Computed values

[PET-OMat-S (machine-learned potential)] ZnAlInS2Te2 (C2): volume = 28.4 Å³/atom
[r2SCAN] LiIrSn2O6 (R3): volume = 11.3 Å³/atom
[rVV10] C34H42N6NiS4 (P-1) (remark: doubtful: the cell isn't fully relaxed): volume = 10.0 Å³/atom; vs observed: volume 10.96 Å³/atom (296 K, diffraction)
[PBEsol] Co3PdNi4 (C2/m), at 2.5 gigapascals: volume = 10.8 Å³/atom
[r2SCAN+rVV10] Mn5Co (Amm2): volume = 10.2 Å³/atom
[LDA] LaCuO3 (Pm-3m), at 8 gigapascals: volume = 10.6 Å³/atom; vs observed: LaCuO3 (P4/mmm) at ambient pressure: volume 11.59 Å³/atom (diffraction)
[PBEsol] MgZn5Se2Te4 (P3m1), (0001) plane strained biaxially by -1.2%: volume = 26.3 Å³/atom
[HSE06] Ti5Ir6Cu (Immm): volume = 14.5 Å³/atom
[PBEsol] Zr3Co2Ga3 (P-62m): volume = 16.3 Å³/atom
[r2SCAN] Cr2Ti3Hf2N7 (R3m): volume = 9.9 Å³/atom
[PBEsol] Ta3Ir4Co (P4/mmm): volume = 14.8 Å³/atom
[LDA] ilmenite AgSbO3 (remark: doubtful: it relaxed to a cell whose proportions differ from the given one's by over 8%): volume = 13.2 Å³/atom; vs observed: AgSbO3 (Fd-3m): volume 13.44 Å³/atom (298 K, diffraction)
[PBEsol] U2W (I4/mmm): volume = 18.5 Å³/atom
[PET-OMat-S (machine-learned potential)] K2HfHF5 (Amm2): volume = 13.9 Å³/atom
[PBEsol] MnRu2Ga (R-3m), +0.75% biaxial strain in the (10-10) plane: volume = 13.0 Å³/atom
[HSE06] Mn3Co3Pt2Ni2 (P4mm) (remark: doubtful: the cell isn't fully relaxed): volume = 13.5 Å³/atom